First-principles data

CsAgSe in I4/m, no. 87 | DFT-HSE06 | calculated band gap 2.43 eV
rhombohedral titanous fluoride in R-3c, no. 167, double counting: following, kelvin: 600 | PBEsol+DMFT at 600 K | magnetic ions' share of the states at the poorer edge of the gap by DMFT, taken as 0 if there is no gap or a wide band sets it 93 %
K₂MgSn in P6₃/mmc, no. 194 | r2SCAN+rVV10 | formation energy -0.24 eV per atom
Heusler YCu₂In in Fm-3m, no. 225 | DFT-PBE | bulk modulus 85 GPa
Rb₅NaSe₃ in Amm2, no. 38 | DFT-r2SCAN | electronic permittivity by r2SCAN 3.59
C₃O₃N₃Cl₃ (symclosene) in P-62m, no. 189 | r2SCAN+D4 | volume 18.6 Å³ per atom
Li₂PdGa in F-43m, no. 216 | the RPA on formation and cohesion (on PBEsol's orbitals) | cohesive energy by the RPA 2.81 eV per atom | formation energy by the RPA -0.53 eV per atom
NbF4 in Immm | r2SCAN+rVV10 | formation energy -3.18 eV per atom
RbCu₂F₆ in I4₁/amd, no. 141 | DFT-r2SCAN | volume 14.4 Å³ per atom
LiPaN₂ in Fm-3m, no. 225 | DFT-r2SCAN | density 10.28 g/cm³ | energy above competing phases 262 meV/atom | cohesive energy 5.73 eV/atom
NaTbS₂ in R-3m, no. 166 | r2SCAN+rVV10 | formation energy -2.17 eV per atom
CdCr2Te4 in Fd-3m | r2SCANh | calculated band gap 0.57 eV
Li2PoBr6 in P-31m | DFT-HSE06 | calculated least direct gap 3.48 eV
RbBi₂IF₆ in P-3m1, no. 164 | r2SCAN+rVV10 | formation energy -2.45 eV per atom
MgCrO₄ (magnesium chromate(VI)) in Cmcm, no. 63 | DFT-HSE06 | calculated least direct gap 3.87 eV
Ni₂Pd₄CuZn in I4/mmm, no. 139 | DFT-r2SCAN | energy above competing phases 59 meV/atom | states at Fermi level 0.62 per eV per atom
MgZrN2 in R-3m | DFT-PBE | calculated least direct gap 2.09 eV
Nb₂VN₅ in C2/m, no. 12 | DFT-r2SCAN | net magnetic moment 0.00 μB per atom
BiHgO₂I in Pnma, no. 62 | r2SCAN+rVV10 | formation energy -0.83 eV per atom
BaMn₂P₂ in I4/mmm, no. 139 | r2SCAN+rVV10 | largest atomic moment 3.66 μB | magnetisation 0.00 T | lead of parallel spins over the best other order -504 meV per magnetic atom [expt.: ordered moment 4.2 μB (ThCr2Si2-type tetragonal, powder, for Mn, neutron diffraction)]
Sr₃Ni₄Pt₂Zn₆ in I4/mmm, no. 139 | r2SCAN+rVV10 | formation energy -0.33 eV per atom
ZrB (zirconium monoboride) in R-3m, no. 166 | DFT-PBE | shear modulus 88.6 GPa | Young's modulus 223 GPa
CuFe2O4 in R3m | DFT-r2SCAN | volume 10.4 Å³ per atom
SrGdCrO₄ in C2/m, no. 12 | r2SCAN+U | largest atomic moment 6.86 μB | magnetisation 0.91 T | lead of parallel spins over the best other order -42 meV per magnetic atom